Simulation summary

PBE gives rock-salt PbTe (+2% strain along the [001] axis, no transverse cell relaxation) a strain energy of 4.184 meV atom⁻¹ and a σ (uniaxial, tension positive) of 1.820 GPa.
PBEsol gives Nb₄AsP₃ [#5] (uniaxially strained by +2% along [010]) a strain energy of 3.778 meV atom⁻¹ and a σ (uniaxial, tension positive) of 3.842 GPa.
PBEsol predicts that TiOHCl [#25] ((001)-plane biaxial strain: -1.6%) has a longest H–neighbour distance in the first coordination sphere of 0.996 Å and an out-of-plane strain ε_⊥ for the (001) orientation of 0.790 %.
PBE gives WTiO4 [Cmmm] (at 8 GPa) a density of states N(E) averaged over approximately E_F ± 0.2 eV of 0.592 states/eV per atom.
r2SCAN gives Sn2Si4CGe5 [Cm] a minimum first-shell distance around Sn of 2.245 Å and a longest Sn–neighbour distance in the first coordination sphere of 2.269 Å.
PBE gives Mg₁₄HfSn [#38] a ΔH_f of 0.0 eV per atom.
PBEsol gives ZnS [#186] (relaxed from P63mc) a ΔH_f of -0.8 eV per atom. As measured, ZnS (F-43m) has a formation enthalpy of -206.1 kJ/mol.
LDA gives MgBrI [P3m1] (+1.6% uniaxial strain along [11-20], other dimensions held) a calculated bandgap energy of 3.0 eV.
PBEsol gives SnGeSi₂O₈ [#44] ((010)-plane biaxial strain: -1%) an orientationally averaged effective hole mass (harmonic average) of 1.315 m_0, a strain energy of 4.183 meV atom⁻¹ and a mean in-plane normal stress in the tension-positive convention of -7.383 GPa.
PBEsol gives RuFe2Ni [P4/mmm] (+3% uniaxial strain along [001]) a magnetic moment per atom of 1.4 μB per atom.
LAK predicts that Co₄NiGe [#187] has a magnetic moment per atom of 1.2 μB per atom.
PBEsol predicts that clinopyroxene MgGeO₃ [#15] has a lattice parameter a of 9.604 Å, a cell parameter along the b axis of 8.935 Å, a lattice constant c of 5.172 Å, a density of 4.415 g/cc and a conventional-cell β of 100.7 deg. Measurements on MgGeO3 (C2/c) find a = 9.604, b = 8.937, c = 5.16 Å (298 K, X-ray powder diffraction, on the paper's own axes). Measurements on MgGeO3 (ilmenite, R-3) find a density of 4.97 g/cm³.
r2SCAN predicts that Li2InSn [Fm-3m] (at 6 GPa) has a density of states N(E) averaged over approximately E_F ± 0.2 eV of 0.221 states/eV per atom.
PBE gives NdRe₂Fe₁₀ [#71] a ΔH_f of 0.0 eV per atom.
MACE-MPA-0 (machine-learned potential) gives Ca2ZrPbO6 [P4/mmm] (remark: without LO-TO splitting) a highest-frequency Γ mode without LO–TO splitting of 777 cm⁻¹.
MACE-MPA-0 (machine-learned potential) gives SnGe₂ [#156] a ΔH_f of 0.0 eV per atom.